Simulation summary

Ba5Sn2Bi [Fmmm], Pb substituting for Bi, 1 in 4 / r2SCAN / substitution energy 0.93 eV
tetragonal AuBaSc(101) [P4/nmm, No. 129], 12.1 Å film / HSE06 (remark: doubtful: it includes the strain energy of another functional's geometry) / surface energy 0.73 J/m2
hexagonal AsCNbTa [P63mc, No. 186], W_{Ta} defect, 1 in 8 / rev-vdW-DF2 / density of states within about 0.4 eV of the Fermi level 0.356 states/eV per atom
Ba4LaRu3O12 [R-3m] / PBEsol+DMFT (remark: not the ground state) / largest lasting moment of a d shell in the paramagnet 1.750 μB / largest instantaneous moment of a d shell 2.217 μB
monoclinic Ag3GaLa2O6 [C2/m, No. 12] / r2SCAN (remark: doubtful: the cell and its end members may not have kept one structure) / energy of mixing from AgGaO2 and AgLaO2 in the R-3m structure 98.83 meV/atom
tetragonal AgInSe2(110), 6.4 Å film / WC / ionization energy 5.72 eV
tetragonal CuMoZr2(110) [P4/mmm, No. 123], 7.1 Å film / LDA (remark: doubtful: it includes the strain energy of another functional's geometry) / surface energy 2.11 J/m2
cubic CaPt2Y(110) [Fm-3m, No. 225], 9.7 Å film / HSEsol / theoretical band gap 0.00 eV
SnTiZr, (001)-oriented film, about 8 Å thick (on the ordered crystal's own axes), with Si for the outermost Sn / r2SCAN / work function 3.41 eV
orthorhombic Ba2O4Si, Nb_{Si} defect, 1 in 4 / HSE06 / theoretical widest gap near the Fermi level 3.324 eV / theoretical gap between filled and empty levels 1.757 eV / net spin moment of the cell 1 μB / largest spin moment on one atom 0.463 μB
tetragonal AlCo2Si [P4/mmm, No. 123] / PET-OMat-S (machine-learned potential) (remark: without LO-TO splitting) / top optical phonon 381 cm-1
Fe11Co2Pt2Ni [Pmm2] / PBEsol / density of states within about 0.4 eV of the Fermi level 0.901 states/eV per atom / spin polarisation near the Fermi level -51.93 % / largest spin moment on one atom 2.786 μB
trigonal BaNb2O8Zr [P-3m1, No. 164] / PBEsol / elastic constant C33 94.68 GPa / elastic constant C44 16.01 GPa / Poisson's ratio (Hill average) 0.353 / longitudinal speed of sound in a polycrystal 4.710 km/s / transverse speed of sound in a polycrystal 2.243 km/s / elastic Debye temperature 287.1 K
SbTe5 [P2/m], Sn substituting for Sb, 1 in 4 / r2SCAN / density of states within about 0.4 eV of the Fermi level 0.410 states/eV per atom
orthorhombic AuGa [Pnma, No. 62], Si_{Ga} defect, 12.5% Si / r2SCAN / lattice constant a 6.305 Å / lattice constant b 3.556 Å / lattice constant c 6.305 Å / mean distance from the doped site to its 8 nearest neighbours 2.714 Å / change in volume per atom -0.397 %
tetragonal S4ScY4 [I4/m, No. 87], In_{Sc} defect, 1 in 4 / r2SCAN / lattice constant a 8.595 Å / lattice constant c 5.479 Å / mean distance from the doped site to its 4 nearest neighbours 2.884 Å / change in volume per atom 1.714 %
elpasolite F6NaRb2V / PBEsol / lattice constant a 8.436 Å; vs experiment: a = 8.468 Å
hexagonal CaPd2Sn [P63/mmc, No. 194] / r2SCAN / lattice constant a 4.568 Å / lattice constant c 9.233 Å
rhombohedral Ni5Sn [R32, No. 155], Zn_{Ni} defect (next to 9 Ni and 3 Sn), 1 in 20 / PBEsol / substitution energy -0.11 eV
tetragonal Ag4Br4SSr4Te3 [I4mm, No. 107] / PBEsol (remark: doubtful: the cell and its end members may not have kept one structure) / energy of mixing from SrAgTeBr and SrAgSBr in the P4/nmm structure 1.531 meV/atom
Zr4PtIn3 [P4/mmm] / HSE06 / volume 20.9 Å³/atom
monoclinic C4Ge3 [Cm, No. 8] / r2SCAN+SOC / density of states within about 0.4 eV of the Fermi level 0.157 states/eV per atom
Sr2AlNbO6 [Fm-3m], Y substituting for Nb, 1 in 4 / r2SCAN / largest spin moment on one atom 0.167 μB
trigonal F6Mg2Sr [P-31m, No. 162] / PBEsol / volume 13.6 Å³/atom